Simulation summary

Y2Hf2GeSi [P4mm] | DFT-HSE06 | calculated band gap: 0.00 eV
Hg4SnPb3S4 [P3m1] | AM05 (remark: doubtful: it includes the strain energy of another functional's geometry) | formation energy: -0.20 eV per atom
Mg2AgGaSe4 [I-42m] | DFT (LDA) | volume: 24.8 Å³ per atom
Sn2CuIn [P4/mmm] | HSE12s | density of states within about 0.2 eV of the Fermi level: 0.327 states/eV per atom
CaMgGa3 [I-4m2] | DFT-HSE06 | density of states within about 0.2 eV of the Fermi level: 0.195 states/eV per atom
MgLuAlO4 [Imma], +1% uniaxial deformation along [010] | DFT-PBEsol | energy relative to the unstrained cell: 0.689 meV/atom | uniaxial stress, positive in tension: 1.912 GPa
Re2As3P5 [P1] | vdW-DF-cx | calculated band gap: 0.00 eV
zincblende MgTe, [001] axis strained by +2.4%, remaining dimensions unchanged | DSH | calculated band gap: 3.57 eV; vs experimental value: unstrained MgTe (F-43m): band gap 3.5 eV (quoted in the Experimental column of Table 1)
SiO2 [P-3m1] | HSE06+D3(BJ) (remark: without LO-TO splitting) | highest zone-center phonon: 879 cm⁻¹; vs experimental value: SiO2 (rutile (stishovite), P42/mnm): highest zone-centre phonon 967 cm⁻¹ (Raman scattering)
BaCF [C2/m] | DFT-PBEsol | volume: 20.8 Å³ per atom
HfCuAl [P-6m2] | optB88-vdW | formation energy: -0.35 eV per atom
GePtO4 [I4_1md] | DFT (LDA) (remark: doubtful: it includes the strain energy of another functional's geometry) | formation energy: -1.49 eV per atom
In2GaAlP4 [P3m1], at 6 GPa | PBEsol+SOC | calculated band gap: 0.83 eV; vs experimental value: Al0.25Ga0.25In0.5P (alloy, F-43m) at ambient pressure: band gap 2.25 eV (disordered alloy, at direct-indirect crossover composition)
Mn2FeHf3Sb6 [P-31m] | DFT-PBEsol | volume: 20.9 Å³ per atom
SrCu4P2 [R-3m] | MS0 | density of states within about 0.2 eV of the Fermi level: 0.230 states/eV per atom
Rb3K3Hg3TeSe2 [Imm2] | DFT-PBEsol | mean electronic relative permittivity: 6.630 | long-wavelength refractive index (mean over directions): 2.575
ZnCdHgO3 [P1] | DFT-r2SCAN | volume: 15.0 Å³ per atom
RuAsSe [P2_1/c] | PBEsol+U | volume: 17.3 Å³ per atom
Co3Cu [I4/mmm] | DFT-HSE06 | calculated band gap: 0.00 eV
BaMgOPo [P6_3mc], (0001) plane strained biaxially by +3%, remaining dimensions unchanged | DFT-HSE06 | mean distance to the nearest neighbour: 2.359 Å | shortest distance from O to its first shell of neighbours: 1.894 Å | longest distance from O to its first shell of neighbours: 1.894 Å
InCu [P6_3/mmc] | DFT-HSE06 | lowest optical phonon at the zone centre (negative if imaginary): 91.83 cm⁻¹
beta-Ti3Au | N12 | density of states within about 0.2 eV of the Fermi level: 1.029 states/eV per atom
Li2PbGeS4 [I-42m] | WC | formation energy: -0.89 eV per atom
Au3Zn [Pm-3m] | MACE-MPA-0 (machine-learned potential) | shear modulus (Hill average): 19.27 GPa | Young's modulus (Hill average): 54.93 GPa | elastic constant C11: 141.7 GPa | elastic constant C12: 112.6 GPa | elastic constant C44: 23.26 GPa | Poisson's ratio (Hill average): 0.425
K2CdF6 [Fm-3m] | DFT-PBEsol | shear modulus (Hill average): 4.28 GPa | Young's modulus (Hill average): 11.93 GPa | elastic constant C11: 24.39 GPa | elastic constant C12: 16.37 GPa | elastic constant C44: 4.46 GPa | Poisson's ratio (Hill average): 0.396
Ba4SSe3 [P4/mmm] | DFT-PBEsol | calculated smallest direct gap: 1.819 eV
InB3Sb2As2 [Amm2], biaxially strained by -1.5% in the (001) plane | TM (remark: doubtful: it relaxed to a cell whose proportions differ from the given one's by over 8%) | volume: 18.4 Å³ per atom
CsMg4PAs2 [P4/mmm], biaxially strained by -1% in the (100) plane | DFT-HSE06 (remark: without LO-TO splitting) | highest zone-center phonon: 327 cm⁻¹
BeHgGe2As4 [I-42m] | vdW-DF3-opt2 | density of states within about 0.2 eV of the Fermi level: 0.084 states/eV per atom
CaRhNiSn2 [I-4m2] | SevenNet-l3i5 (machine-learned potential) | elastic constant C11: 83.76 GPa | elastic constant C12: 61.95 GPa | elastic constant C13: 80.87 GPa | elastic constant C33: 123.6 GPa | elastic constant C44: -22.91 GPa
Ti3W [Pm-3n] | BLYP | volume: 17.2 Å³ per atom
Mo5Ge2Si3 [P4/mmm] | WC | density of states within about 0.2 eV of the Fermi level: 0.982 states/eV per atom